Computed values

ScInAl2N4 (space group P3m1), -1.5% biaxial strain in the (11-20) plane by PBE -> strain normal to the (11-20) plane 1.324 %
wurtzite Si0.5Ge0.5, uniaxial [11-20] strain of +1.2% by PBEsol -> computed smallest direct gap 0.263 eV
Sn2SO, two-dimensional (2D) nanosheet by PBEsol -> computed band gap 1.4 eV
cubic BaPtP (space group #198) by PBEsol -> density 8.693 g/cm³, mean distance to the nearest neighbour 2.612 Å, lattice constant a 6.524 Å, mean distance from the P site to its 3 nearest neighbours 2.353 Å [experiment: a = 6.533 Å (cubic LaIrSi-type, 300 K, powder X-ray diffraction)]
orthorhombic RhCuAl4 (space group #65) by PBE -> volume 17 Å³ per atom
SnHf3O8 (space group C2/m) by PBE -> mean distance from the Hf site to its 6 nearest neighbours 2.096 Å
rock salt HgSe by PBEsol -> volume 23 Å³ per atom [experiment: HgSe (F-43m): volume = 27.98 Å³/atom (diffraction)]
BaAlBO3F2 (space group P-62c) by HSE06@PBE -> computed smallest direct gap 8.381 eV [experiment: optical gap = 7.52 eV (UV absorption edge)]
tetragonal LiMnVF6 (space group #102), -1.5% equibiaxial strain in (110) by r²SCAN -> net moment 0.8 μB per atom
Mg3Hf2O7 (space group Cmc21), +3% biaxial strain in the (001) plane by MACE-MPA-0 (machine-learned potential) -> volume 12 Å³ per atom
cubic K3FeF6 (space group #225) by PBE+rVV10L -> largest spin moment on one atom 4.161 μB
WZ AlAs, +3% equibiaxial strain in (0001) by PBE -> volume 25 Å³ per atom [experiment: unstrained AlAs (F-43m): volume = 22.67 Å³/atom (diffraction)]
orthorhombic ordered Ga0.5Al0.5 (space group #65) by PBEsol -> lattice constant a 8.103 Å, lattice constant b 11.51 Å, lattice constant c 2.906 Å, density 4.738 g/cm³, mean distance to the nearest neighbour 2.857 Å, shortest distance from Ga to another atom 2.839 Å
cubic TaCo2Ag (space group #225) by PBE -> energy of formation 0.1 eV per atom
orthorhombic KLaHf2O6 (space group #38) by PBEsol -> computed smallest direct gap 3.707 eV
cubic MgO2 by PBE -> computed band gap 3.9 eV [experiment: MgO2 (Pa-3): optical gap = 4.41 eV (nanostructure, UV-Vis absorption)]
Cr4N (space group P-43m) by PBEsol -> energy of formation 0.3 eV per atom
marcasite FeS2 (space group Pnnm), +3% biaxial strain in the (001) plane, other dimensions held by WC -> mean electron mass 1.52 electron masses
T-La2CuO4 (space group #139) by LDA (remark: doubtful) -> density of states within about 0.2 eV of the Fermi level 0.135 states/eV per atom
rhombohedral InBNSb (space group #160) by PBEsol -> bulk modulus 96 GPa
cubic RbH (space group #225), at the lattice parameters of CsH by HSE06 -> computed band gap 3.6 eV [experiment: unstrained RbH (Fm-3m): band gap = 4.91 eV (powder, optical transmission)]
rhombohedral K2TaNbO6 (space group #160) by PBEsol -> volume 13 Å³ per atom
tetragonal PdRu (space group #123), at the lattice parameters of NiRu by r²SCAN -> density of states within about 0.2 eV of the Fermi level 1.140 states/eV per atom, mean Fermi velocity 5.308 10⁵ m/s
monoclinic Ta2Mo2S5Se3 (space group #6), applied [100]–[010] shear of +3% by PBE+D3(BJ) -> energy relative to the unstrained cell 3.833 meV/atom, shear stress 2.156 GPa